According to HSE06 hybrid DFT, Cu2CdPbTe4 (I-42m, tetragonal) has a computed E_gap of 0.00 eV. According to r2SCAN meta-GGA, TiW2Ru5Al2 (P4/mmm, tetragonal) has a computed E_gap of 0.00 eV. At the HSE06 hybrid DFT level, Sr4ZrPb3O12 (P-1) (+1.6% biaxial strain in the (010) plane, other dimensions held) shows a computed E_gap of 2.07 eV. At the r2SCAN meta-GGA level, Mg2AuIn (P4/mmm, tetragonal) shows a computed E_gap of 0.00 eV. At the revM11 level, MgSe (Cmc2_1, orthorhombic) shows a computed E_gap of 8.32 eV. Measurements on MgSe (zinc blende, F-43m) find a band gap of 4.05 eV (300 K). According to vdW-DF-C09, NbAu (P4/mmm, tetragonal) has a computed E_gap of 0.00 eV. At the HSE06 hybrid DFT level, In5GaSb6 (P31m, trigonal) shows a computed E_gap of 0.27 eV. At the HSE12 level, CaBi2SnO6 (R3) shows a computed E_gap of 4.74 eV. At the r2SCAN0 level, wurtzite BP (P63mc) (+1.5% biaxial strain in the (10-10) plane, other dimensions held) shows a computed E_gap of 2.54 eV. In the lab, unstrained BP (F-43m) shows a band gap of 2.0 eV (298 K). According to HSEsol, 27R-SiC (R3m) (-1.6% biaxial strain in the (0001) plane) has a computed E_gap of 2.79 eV. As measured, unstrained SiC (4H, P63mc) has a band gap of 3.23 eV (indirect). According to DFT (PBEsol), Ta2Ni (I4/mmm, tetragonal) has a computed E_gap of 0.00 eV. When Ta2Ni (C16, I4/mcm) is measured, the band gap is 0 eV (a metal, no gap). At the HSE06 hybrid DFT level, Ca3SiO5 (P-43m, cubic) (lattice fixed to that of Ca3GeO5) shows a computed E_gap of 4.73 eV. According to HSE06 hybrid DFT, ordered ZnSe0.8Te0.2 (R3m, rhombohedral) has a computed E_gap of 1.41 eV. According to HSE06 hybrid DFT, BaLaPd2As2 (P-3m1, trigonal) has a computed E_gap of 0.00 eV. At the sX-LDA level, SrO2 (Cmcm) shows a computed E_gap of 4.42 eV. At the HSE06 hybrid DFT level, HgHfCl6 (R-3) (+1.5% uniaxial strain along [0001]) shows a computed E_gap of 3.36 eV. According to HSE06 hybrid DFT, Sr2AgAuO4 (C2/m) (-0.5% biaxial strain in the (100) plane) has a computed E_gap of 1.84 eV. At the DD-RSH-CAM level, K2Li2SnTe4 (C222, orthorhombic) shows a computed E_gap of 2.09 eV. At the HSE06 hybrid DFT level, KSbTe2 (C2/c, monoclinic) shows a computed E_gap of 1.49 eV. According to DD-PBE0, Mg2NaAlTe4 (I-42m) has a computed E_gap of 3.37 eV. According to DFT (PBEsol), α-Sr2VO4 has a computed E_gap of 0.00 eV. Experimentally, Sr2VO4 (I4/mmm) has a band gap of 0.2 eV (film, optical conductivity). According to HSE06 hybrid DFT, In2AlN3 (Fmm2) has a computed E_gap of 1.76 eV. At the HSE06 hybrid DFT level, Ti2IrGe5 (C222, orthorhombic) shows a computed E_gap of 0.00 eV. According to HSEsol+SOC, V3In (Pm-3n, cubic) (at p = 6 GPa) has a computed E_gap of 0.00 eV. In the lab, V3In (A15, Pm-3n) at ambient pressure shows a band gap of 0 eV (a metal, no gap). According to DD-RSH-CAM, ordered In1.5Ga0.5S2Te (P1, triclinic) has a computed E_gap of 2.60 eV. At the LC-ωPBE level, HfO2 (P42/nmc) shows a computed E_gap of 11.90 eV. When HfO2 (phase not stated) is measured, the band gap is 5.8 eV (approximate value). At the LDA (VWN) level, Al4Pb (I4/m, tetragonal) shows a computed E_gap of 0.00 eV. At the HSE06 hybrid DFT level, Rh6Cu3SnSi2 (Immm, orthorhombic) shows a computed E_gap of 0.00 eV. At the DFT (PBEsol) level, α-NaFeO2-type SrHfN2 shows a computed E_gap of 0.25 eV. At the r2SCAN+SOC level, CdPbP2 (I-42d, tetragonal) shows a computed E_gap of 0.00 eV. According to HSE06 hybrid DFT, spinel CdIn2O4 (Fd-3m) (-1% uniaxial strain along [001]) has a computed E_gap of 2.55 eV. At the HSE12 level, ordered Ga1.5Al1.5N2As (P3m1, trigonal) shows a computed E_gap of 0.00 eV.